Computed values

With PET-MAD-S 1.6 (machine-learned potential), we obtain for Zr2Ge2PI (P4mm, No. 99) an atomic volume of 21.6 Å^3/atom.
Calculations on M'-LuTaO4 (P2/c) (+0.5% uniaxial strain along [010]) with PBEsol yield an atomic volume of 11.8 Å^3/atom. Experimentally, unstrained LuTaO4 (P2/c) has a volume of 11.92 Å³/atom (diffraction).
Calculations on rock-salt PbSe (Fm-3m) (+1.6% biaxial strain in the (110) plane) with PET-OMat-S (machine-learned potential) yield an atomic volume of 30.6 Å^3/atom. In the lab, unstrained PbSe (Fm-3m) shows a volume of 28.71 Å³/atom (diffraction).
Calculations on GeSc2Te4 (Cmme, No. 67) with PET-OMAD-S (machine-learned potential) yield an atomic volume of 27.9 Å^3/atom.
With PBE, we obtain for ScBi2AlO6 (R3, No. 146) an atomic volume of 12.8 Å^3/atom.
With PBEsol, we obtain for SrZn2N2 (P2/m) (+1.6% uniaxial strain along [100]) an atomic volume of 14.6 Å^3/atom.
With AM05, we obtain for CoCuGeSi (Pmc21, No. 26) an atomic volume of 12.8 Å^3/atom.
Calculations on TiGeO4 (Cmmm) (at 7.5 GPa) with CHGNet 0.3.0 (machine-learned potential) yield an atomic volume of 9.9 Å^3/atom.
With PET-MAD-S 1.6 (machine-learned potential), we obtain for NaCuSe (P4/nmm, No. 129) (under uniaxial strain of +2.4% in the [110] direction) an atomic volume of 18.7 Å^3/atom. In the lab, unstrained NaCuSe (P4/nmm) shows a volume of 19.11 Å³/atom (diffraction).
Calculations on SnO2 (Fddd, No. 70) with PET-OMAD-S+D3(BJ) (machine-learned potential) yield an atomic volume of 22.4 Å^3/atom. When SnO2 (P42/mnm) is measured, the volume is 11.92 Å³/atom (diffraction).
Calculations on LiAgCuSe2 (C2/m, No. 12) with SevenNet-0 (machine-learned potential) yield an atomic volume of 22.2 Å^3/atom.
Calculations on TlAlSe2 (I4/mcm, No. 140) (+1.5% (100) biaxial strain) with LDA yield an atomic volume of 24.6 Å^3/atom.
With LDA, we obtain for YGa2N3 (P-3m1, No. 164) an atomic volume of 10.7 Å^3/atom.
Calculations on Nb4AsP3 (C2, No. 5) (+1.6% (001) biaxial strain) with PBEsol yield an atomic volume of 16.3 Å^3/atom.
With PBE, we obtain for CoNi3B2 (C2) (-2.4% biaxial strain in the (100) plane) an atomic volume of 8.5 Å^3/atom.
Calculations on NiCuSn2 (Pmma, No. 51) with SevenNet-l3i5 (machine-learned potential) yield an atomic volume of 18.2 Å^3/atom.
Calculations on Cs4MnAs2Cl12 (R-3m, No. 166) (under uniaxial strain of -1.5% in the [1-100] direction) with PBEsol yield an atomic volume of 28.3 Å^3/atom.
With rev-vdW-DF2, we obtain for Ge2Bi2O5 (P-3m1) an atomic volume of 15.4 Å^3/atom.
Calculations on WSi2 (P6/mmm, No. 191) with SevenNet-0 (machine-learned potential) yield an atomic volume of 14.2 Å^3/atom. When WSi2 (I4/mmm) is measured, the volume is 13.48 Å³/atom (diffraction).
Calculations on Y (P63/mmc, No. 194) (external pressure of 6 GPa) with SCAN yield an atomic volume of 29.4 Å^3/atom.
With SevenNet-l3i5 (machine-learned potential), we obtain for BeBr2 (P3121) an atomic volume of 26.9 Å^3/atom. Experiment gives BeBr2 (Ibam) a volume of 26.77 Å³/atom (diffraction).
Calculations on InFe3O6 (R3) (+1% biaxial strain in the (0001) plane) with PBEsol yield an atomic volume of 10.6 Å^3/atom.
Calculations on wurtzite MgO with PBE yield an atomic volume of 12.2 Å^3/atom. Experiment gives MgO (Fm-3m) a volume of 9.34 Å³/atom (diffraction).
With PBEsol, we obtain for Nb3Si3C5 (Cm) an atomic volume of 10.5 Å^3/atom.